DFT results

Q: What does rVV10 give for COSe in #160?
A: The formation energy is -0.4 eV per atom.

Q: What does PET-OMat-S (machine-learned potential) give for AgZn₂AlSe₄ in #6?
A: The bulk modulus is 51 GPa.

Q: What does HSE give for CrNi₂S₄ in #2 (remark: not the ground state)?
A: The computed band gap is 0.0 eV.

Q: What does GGA-PBEsol give for Nb₂MoCrN₄ in #187?
A: The bulk modulus is 348 GPa.

Q: What does rVV10 give for L21 TiCo₂Al?
A: The bulk modulus is 181 GPa.

Q: What does r2SCANh give for AuInS₂ in #84?
A: The computed smallest direct gap is 4.113 eV.

Task: estimate the PET-OMat-S (machine-learned potential) result for CoAu₄Cu₅ in #156 (remark: without LO-TO splitting).
Answer: highest zone-center phonon frequency 244 cm⁻¹

Q: What does HSE give for LiTiRhPb in F-43m?
A: The formation energy is -0.6 eV per atom.

Q: What does HSE give for NbAlF₃ in #221?
A: The computed band gap is 0.0 eV.

Q: What does GGA-PBEsol give for Sc₂Y₂GaP₅ in #166?
A: The formation energy is -1.2 eV per atom.

Task: estimate the r²SCAN result for NaPuCO₅ in #194 (+3.6% biaxial strain in the (11-20) plane).
Answer: volume 13 Å³ per atom

Q: What does HSE give for LaZnGa₃ in #119 (remark: doubtful: it includes the strain energy of another functional's geometry)?
A: The formation energy is -0.6 eV per atom.

Task: estimate the HSE12 result for a two-dimensional structure of NbSe₂Cl₂.
Answer: ionization potential 6.1 eV

Q: What does PBEsol+DMFT give for YFe₂GeP in #107 (+1.2% uniaxial strain along [110])?
A: The computed band gap is 0.0 eV.

Task: estimate the r²SCAN result for Zr₃W₂ in #139 (-1.6% uniaxial strain along [001]).
Answer: volume 20 Å³ per atom

Q: What does SevenNet-0 (machine-learned potential) give for Zn₅CuSiO₈ in #71?
A: The formation energy is -1.5 eV per atom.

Q: What does r²SCAN give for MoSi2-type Ti₂Pd in #139 (+0.75% shear strain between [100] and [001])?
A: The computed band gap is 0.0 eV.

Task: estimate the PET-OMat-S (machine-learned potential) result for KRbCd2Ir2Cl12 in C2.
Answer: volume 30 Å³ per atom

Q: What does SevenNet-0 (machine-learned potential) give for Sn₅S₂Se₂Te in #160 (at 1 GPa)?
A: The volume is 27 Å³ per atom.

Q: What does r2SCAN+D3(BJ) give for AsFI₂ in #8?
A: The hole mass (harmonic mean over directions) is 0.572 m_e, the shear modulus (Hill average) is 5.53 GPa, the Young's modulus (Hill average) is 13.87 GPa and the Poisson's ratio (Hill average) is 0.253.

Task: estimate the GGA-PBEsol result for In₂Al₃As₄Sb in #119.
Answer: volume 26 Å³ per atom

When LuPO4 (I41/amd) is measured, the formation enthalpy is -1956 kJ/mol (powder, 298.15 K, oxide-melt solution calorimetry).
Task: estimate the r²SCAN result for scheelite-type lutetium(III) phosphate.
Answer: formation energy -3.2 eV per atom

Task: estimate the HSE result for Pt₂CuAl₄ in #139 (on the lattice of Co2CuAl4).
Answer: density of states within about 0.2 eV of the Fermi level 0.239 states/eV per atom

Task: estimate the HSE result for In4AlN5 in Cm (-1.5% biaxial strain in the (001) plane, other dimensions held).
Answer: computed band gap 1.2 eV

Q: What does HSE06+BSE give for SiC2N4 in Pn-3m (+3% biaxial strain in the (001) plane, other dimensions held)?
A: The binding energy of the lowest direct exciton is 2.059 eV, the energy of the lowest bright exciton is 4.131 eV and the refractive index at 589 nm with excitons is 1.722.

Task: estimate the SG4 result for PdPt2Sb2 in R-3m (-1% uniaxial strain along [11-20]).
Answer: density of states within about 0.2 eV of the Fermi level 0.362 states/eV per atom, energy relative to the unstrained cell 0.327 meV/atom and uniaxial stress, positive in tension -0.542 GPa

Q: What does SCAN give for LiHfPd₂ in #225 (on the lattice of MgHfPd2)?
A: The density of states within about 0.2 eV of the Fermi level is 0.561 states/eV per atom and the mean Fermi velocity is 6.416 10⁵ m/s.

Q: What does GGA-PBEsol give for scandium sesquiselenide (Sc₂Se₃) in #70 (+1.5% uniaxial strain along [001])?
A: The volume is 23 Å³ per atom.

In experiments on Ar (solid, Fm-3m), the band gap is 14.16 eV.
Q: What does DD-r2SCANH give for bcc argon?
A: The computed smallest direct gap is 14.46 eV.

Q: What does GFN1-xTB (tight binding) give for Pb₃MgSe₄ in #139 (remark: without LO-TO splitting)?
A: The highest zone-center phonon frequency is 186 cm⁻¹.

Q: What does vdW-DF-cx give for Sc₃As₂Se in #194 (-3% uniaxial strain along [0001])?
A: The computed band gap is 0.0 eV.

Task: estimate the HSE result for CsRbSn₂O₃ in #166.
Answer: formation energy -1.4 eV per atom